Computed values

We ran r2SCAN0 on C₈H₁₄O₄ (space group #1) (+0.5% biaxial strain parallel to (010)) and found that its theoretical band gap is 7.88 eV.
When HgBr2 (space group Cmc21) is calculated with HSE06@PBE, the theoretical band gap is 3.31 eV. Measurements on it find a band gap of 3.3 eV.